Simulation summary

NaTcO(AsO4) (No. 33) / DFT-r2SCAN / max. atomic moment 1.50 μ_B / net magnetization 0.00 T
TiFeSi (No. 46), no spin / DFT-r2SCAN / crystallographic density Dx 5.76 g/cm^3 / atomisation energy per atom 5.25 eV per atom / DOS(EF) 0.373 per eV per atom [experiment: TiFeSi (ordered Fe2P-type superstructure, orthorhombic, Ima2): density = 5.51 g/cm³ (X-ray density)]
SrCoTc2O6 (No. 146) / r²SCAN+U / max. atomic moment 2.61 μ_B / net magnetization 0.30 T / energy of the lowest non-ferromagnetic order relative to the ferromagnetic state -185 meV per magnetic atom
Ba2CuUO6 (I4/mmm) / r²SCAN+U (remark: the magnetic order is undecided) / max. atomic moment 0.65 μ_B / net magnetization 0.08 T / energy of the lowest non-ferromagnetic order relative to the ferromagnetic state 0.0 meV per magnetic atom
Tl2Hg3Se3S (No. 9) / HSE06+D3 / calculated band gap 1.78 eV
Y2Cu5Be12 (No. 8) / DFT-PBE / compression modulus 112 GPa
U3P3S (C2) / the Hubbard-I limit (on PBEsol, with multiplets scaled as the lanthanides' are) / valence state of the f-block ion (Hubbard-I limit) 4 / valence-band-to-f charge-transfer energy in the Hubbard-I approximation 0.6 eV
D022 TaAl3 / DFT-r2SCAN / magnetic moment 0.00 Bohr magnetons per atom
SnO2 (No. 65) / DFT-HSE06 / volume 13.1 A^3/atom [experiment: SnO2 (P42/mnm): volume = 11.91 Å³/atom (diffraction)]
KNa5Nb2O8 (No. 81) / DFT-r2SCAN / crystallographic density Dx 2.90 g/cm^3 / atomisation energy per atom 4.96 eV per atom
NaMnSnS4 (No. 10) / DFT-PBE / magnetic moment 0.53 Bohr magnetons per atom
BaCaThO4 (No. 36) / DFT-r2SCAN / formation energy -3.42 eV per atom
Hg2OCl (P-1) / r²SCAN+D4 / crystallographic density Dx 7.89 g/cm^3 [experiment: Hg2OCl (terlinguaite, C2/c): density = 9.31 g/cm³ (X-ray)]
Li3Cr3V2S8 (P-3m1) / DFT-r2SCAN / magnetic moment 0.56 Bohr magnetons per atom
MgTiNi2Si2 (No. 11) / DFT-r2SCAN / formation energy -0.63 eV per atom
beta-Li3N / DFT-r2SCAN / calculated smallest direct gap 2.77 eV
Sc2Sn (No. 62) / DFT-PBE / magnetic moment 0.00 Bohr magnetons per atom
Mn2CrCl6 (No. 58) / a study of an altermagnet's splitting in HSE06 (with r²SCAN+U+rVV10's k-mesh correction) / average altermagnetic spin splitting (HSE06) 0.126 eV
Gd4CBi2 (No. 139) / DFT-r2SCAN / compression modulus 61 GPa
Sr(SeH)Br (No. 186) / r²SCAN+rVV10 / crystallographic density Dx 3.50 g/cm^3 / decomposition energy ΔEd (compound minus competing phases) 77 meV atom⁻¹ / atomisation energy per atom 3.54 eV per atom
Os2B3 (No. 194) / DFT-r2SCAN / G-modulus 218 GPa / Young's modulus 544 GPa
LaOsTcO6 (No. 149) / DFT-r2SCAN / max. atomic moment 1.62 μ_B / net magnetization 0.00 T
CaAuP (No. 194) / HSE06 with spin-orbit coupling / calculated band gap 0.00 eV
BeB2 (R3m) / DFT-PBE (remark: metallic, and in good metals electrons carry most of the heat) / average sound velocity vm 7.02 km s⁻¹ / max. P-wave velocity VP over all directions 16.51 km s⁻¹ / speed of the slowest acoustic mode in its slowest direction 4.11 km s⁻¹ / acoustic impedance Z (polycrystal) 26.6 MRayl / Cahill minimum thermal conductivity κ_min at 300 K 1.89 W/m-K
KGeCl3 (No. 19) / r²SCAN+rVV10 / crystallographic density Dx 2.66 g/cm^3 / atomisation energy per atom 3.31 eV per atom
PbPdF8 (No. 2) / DFT-r2SCAN / volume 13.4 A^3/atom
CoNiSi (No. 189) / DFT-PBE / formation energy -0.41 eV per atom
Ca3Ge (No. 62) / DFT-r2SCAN / magnetic moment 0.00 Bohr magnetons per atom
Ba4HfTi3O12 (No. 166) / r²SCANh / calculated smallest direct gap 3.47 eV / calculated fundamental gap including spin–orbit effects 3.47 eV / crystallographic density Dx 6.33 g/cm^3 / decomposition energy ΔEd (compound minus competing phases) 23 meV atom⁻¹
KAu3Po2 (No. 164) / r²SCAN+rVV10 / compression modulus 20 GPa
CuZn2InS4 (No. 31) / DFT-HSE06 / calculated band gap 2.09 eV
K2Te3 (No. 59) / r²SCAN+rVV10 / magnetic moment 0.00 Bohr magnetons per atom